Q: What does DFT (PBE) give for SnGeSiN4 in Cm?
A: The lattice constant a is 10.29 Å, the lattice constant b is 5.994 Å and the c-axis length is 5.959 Å.

Q: What does DFT (r2SCAN) give for substitutional cadmium on the aluminum site (Cd_{Al}) in AlInGa2O6 in R3 (1 out of 4)?
A: The lattice constant a is 5.118 Å, the c-axis length is 13.69 Å, the avg. dopant–NN distance (6 neighbors) is 2.192 Å and the volume change per atom is 2.707 %.

Task: estimate the DFT (PBE) result for hexagonal Ni3Sn.
Answer: lattice constant a 5.312 Å and c-axis length 4.258 Å
Measurements on it find a = 5.29 Å (Ni3Sn type, low-temperature form).

Task: estimate the DFT (PBEsol) result for substitutional lithium on the copper site (Li_{Cu}) in CuSnO2 in P4/nmm (doped with 25% lithium).
Answer: lattice constant a 3.794 Å, c-axis length 9.056 Å, avg. dopant–NN distance (4 neighbors) 2.013 Å and volume change per atom 2.900 %

Task: estimate the DFT (PBEsol) result for substitutional tantalum on the hafnium site (Ta_{Hf}) in HfTiSi4 in F222 (1 out of 6).
Answer: lattice constant a 4.868 Å, lattice constant b 8.339 Å, c-axis length 8.675 Å, avg. dopant–NN distance (10 neighbors) 2.695 Å and volume change per atom -0.923 %

Q: What does DFT (PBE) give for Re2MoO9 in Cmmm?
A: The lattice constant a is 7.374 Å, the lattice constant b is 12.85 Å and the c-axis length is 3.788 Å.

Task: estimate the DFT (PBEsol) result for GaAlP2 in Pmc21.
Answer: lattice constant a 3.850 Å, lattice constant b 6.660 Å, c-axis length 6.332 Å, ρ 3.245 g cm⁻³, average distance from each atom to its closest neighbor 2.358 Å and smallest interatomic separation 2.355 Å

Task: estimate the DFT (PBEsol) result for Ni2CuSn in Ama2.
Answer: lattice constant a 4.237 Å, lattice constant b 9.222 Å, c-axis length 5.252 Å, ρ 9.699 g cm⁻³, average distance from each atom to its closest neighbor 2.531 Å and smallest interatomic separation 2.502 Å

Q: What does DFT (PBEsol) give for NiBiP in Pca21?
A: The lattice constant a is 6.004 Å, the lattice constant b is 5.851 Å, the c-axis length is 6.076 Å, the ρ is 9.293 g cm⁻³, the average distance from each atom to its closest neighbor is 2.377 Å and the smallest interatomic separation is 2.235 Å.

Q: What does DFT (r2SCAN) give for W substituting for Ti (site 2 of 3) in TaTi3Si4 in Pmmm (1 in 12)?
A: The lattice constant a is 3.552 Å, the lattice constant b is 4.440 Å, the c-axis length is 7.507 Å, the avg. dopant–NN distance (12 neighbors) is 2.772 Å and the volume change per atom is 0.164 %.

Task: estimate the DFT (PBEsol) result for substitutional cadmium on the aluminum site (Cd_{Al}) in Ba2AlTaO6 in Fm-3m (1 out of 4).
Answer: lattice constant a 8.038 Å, avg. dopant–NN distance (6 neighbors) 2.109 Å and volume change per atom 3.829 %

Task: estimate the DFT (PBEsol) result for Ga3Al2P2As3 in Cm.
Answer: lattice constant a 6.837 Å, lattice constant b 3.947 Å and c-axis length 16.27 Å

Task: estimate the DFT (PBE) result for TaPbSe2 in P-6m2.
Answer: lattice constant a 3.479 Å and c-axis length 9.499 Å
Experimentally, TaPbSe2 (P-6m2) has a = 3.45, c = 9.35 Å (alpha phase, hexagonal, X-ray diffraction).

Task: estimate the PBE+D3(BJ) result for Sb substituting for W (site 1 of 3) in TaW3S4Se4 in P3m1 (1 in 9).
Answer: lattice constant a 3.291 Å, c-axis length 24.75 Å, avg. dopant–NN distance (6 neighbors) 2.721 Å and volume change per atom 2.156 %

Q: What does DFT (r2SCAN) give for Al substituting for Ge (site 2 of 3) in Ti4Ge3Si5 in C2 (1 in 9)?
A: The lattice constant a is 4.871 Å, the lattice constant b is 8.375 Å, the c-axis length is 8.634 Å, the avg. dopant–NN distance (10 neighbors) is 2.714 Å and the volume change per atom is 0.104 %.

Q: What does DFT (r2SCAN) give for covellite CuS?
A: The lattice constant a is 3.771 Å and the c-axis length is 16.33 Å.
As measured, it has a = 3.8 Å.

Q: What does DFT (PBE) give for a (100) thin film of Na2Au3 (approximately 7 Å thick)?
A: The lattice constant a is 5.543 Å, the lattice constant b is 8.716 Å, the average distance from each atom to its closest neighbor is 2.831 Å and the height difference Δz between the highest and lowest atoms is 4.782 Å.

Q: What does DFT (PBE) give for a sheet of NbTaS2Se2?
A: The lattice constant a is 3.406 Å, the lattice constant b is 5.896 Å, the average distance from each atom to its closest neighbor is 2.515 Å, the height difference Δz between the highest and lowest atoms is 3.476 Å and the mean interatomic distance between tantalum and its 6 nearest neighbouring atoms is 2.545 Å.

Q: What does DFT (r2SCAN) give for Mn substituting for Ga (site 2 of 2) in YGa2N3 in P3m1 (1 in 8)?
A: The lattice constant a is 3.357 Å, the c-axis length is 8.336 Å, the avg. dopant–NN distance (4 neighbors) is 2.019 Å and the volume change per atom is 0.290 %.

Q: What does DFT (r2SCAN) give for Ga substituting for Si (site 2 of 2) in kyanite (Al2SiO5) in P-1 (1 in 4)?
A: The lattice constant a is 5.606 Å, the lattice constant b is 7.173 Å, the c-axis length is 7.930 Å, the avg. dopant–NN distance (4 neighbors) is 1.825 Å and the volume change per atom is 2.158 %.

Task: estimate the DFT (r2SCAN) result for YSc2InN4 in I4/mmm.
Answer: lattice constant a 4.668 Å and c-axis length 9.250 Å

Q: What does PBE+D3(BJ) give for substitutional bromine on the selenium site (Br_{Se}) in HfZr2S5Se in P3m1 (1 out of 4)?
A: The lattice constant a is 3.633 Å, the c-axis length is 17.42 Å, the avg. dopant–NN distance (3 neighbors) is 2.777 Å and the volume change per atom is -0.040 %.

Q: What does DFT (PBE) give for SnGeSi4N8 in Pm?
A: The lattice constant a is 7.903 Å, the lattice constant b is 3.041 Å and the c-axis length is 8.024 Å.

Q: What does DFT (PBE) give for substitutional boron on the silicon site (B_{Si}) in Sn3SiC4 in Amm2 (doped with 25% boron)?
A: The lattice constant a is 3.448 Å, the lattice constant b is 6.901 Å, the c-axis length is 9.808 Å, the avg. dopant–NN distance (4 neighbors) is 1.842 Å and the volume change per atom is -1.615 %.

Q: What does PBE+D3(BJ) give for substitutional iodine on the tellurium site (I_{Te}) in Ga2TeSe in P-6m2 (doped with 25% iodine)?
A: The lattice constant a is 3.916 Å, the c-axis length is 16.41 Å, the avg. dopant–NN distance (3 neighbors) is 2.940 Å and the volume change per atom is -0.891 %.

Task: estimate the DFT (PBE) result for a (001) film of PdGe (about 10 Å thick).
Answer: lattice constant a 3.583 Å, lattice constant b 5.849 Å, average distance from each atom to its closest neighbor 2.518 Å and height difference Δz between the highest and lowest atoms 8.418 Å

Q: What does DFT (PBEsol) give for substitutional antimony on the silicon site (Sb_{Si}) (site 3 of 3) in Ge3Si3N8 in Pm (1 out of 6)?
A: The lattice constant a is 8.051 Å, the lattice constant b is 3.070 Å, the c-axis length is 7.881 Å, the avg. dopant–NN distance (4 neighbors) is 2.055 Å and the volume change per atom is 3.940 %.

Q: What does DFT (PBEsol) give for PtPdSi2 in P21/m?
A: The lattice constant a is 5.545 Å, the lattice constant b is 3.551 Å, the c-axis length is 5.984 Å, the ρ is 10.08 g cm⁻³, the average distance from each atom to its closest neighbor is 2.426 Å and the conventional unit-cell parameter β is 90.14 °.

Task: estimate the DFT (PBE) result for GeSi5 in P-3m1.
Answer: lattice constant a 3.904 Å and c-axis length 19.11 Å

Q: What does DFT (LDA) give for In3P2As in P3m1?
A: The lattice constant a is 4.172 Å, the c-axis length is 10.22 Å, the ρ is 5.189 g cm⁻³, the average distance from each atom to its closest neighbor is 2.539 Å and the smallest interatomic separation is 2.525 Å.

Q: What does DFT (PBEsol) give for Bi2Al4O9 in Pbam?
A: The lattice constant a is 7.692 Å, the lattice constant b is 8.153 Å and the c-axis length is 5.708 Å.
Experiment gives it a = 7.725, b = 8.116, c = 5.698 Å (300 K, diffraction, on the paper's own axes).

Q: What does DFT (PBEsol) give for InGaO3 in Cm?
A: The lattice constant a is 12.20 Å, the lattice constant b is 3.177 Å, the c-axis length is 6.423 Å, the ρ is 6.458 g cm⁻³, the average distance from each atom to its closest neighbor is 1.954 Å and the conventional unit-cell parameter β is 106.1 °.